Nb2MoO6 (space group P42/mnm), -2.25% uniaxial strain along [001] / r²SCAN / calculated energy band gap: 0.00 eV
Ge2Bi2Te5 (space group Cm) / rSCAN / calculated energy band gap: 0.28 eV
Ga$_{4}$SeS$_{3}$ (space group P3m1), +0.8% biaxial strain in the (0001) plane / PBE+D3(BJ) / calculated energy band gap: 1.15 eV
CaTe (space group P6$_{3}$/mmc) / vdW-DF-C09 / calculated energy band gap: 1.67 eV; vs observed: CaTe (Fm-3m): optical gap 4.1 eV